HSEsol run on Na2TaBiO6 (Fm-3m, #225), at 12 GPa finished: calculated band gap = 3.3 eV
LDA run on NbWCN (Cm) finished: calculated band gap = 0.0 eV
HSE06@PBE run on Janus SnSSe (P3m1, #156), under biaxial strain of -0.8% in the (0001) plane finished: calculated band gap = 1.4 eV [observed: SnSSe (alloy, P-3m1): band gap = 1.59 eV (nanostructure, diffuse reflectance)]
HSEsol run on CaZrO3 (Pnma, #62), constrained to the CrZrO3 lattice finished: calculated band gap = 5.1 eV
WC run on ordered Sn0.25Ge0.25Si0.5O2 (Cmm2, #35) finished: calculated band gap = 2.2 eV
LDA run on WMoSi4 (P2), -1.5% biaxial strain in the (001) plane finished: calculated band gap = 0.0 eV
LDA run on BN (P-6m2, #187) finished: calculated band gap = 4.2 eV [observed: optical gap = 6.04 eV (deep-UV cryogenic micro-photoluminescence of the exciton)]
PBEsol run on AgMgBO3 (P63/mmc, #194) finished: calculated band gap = 0.6 eV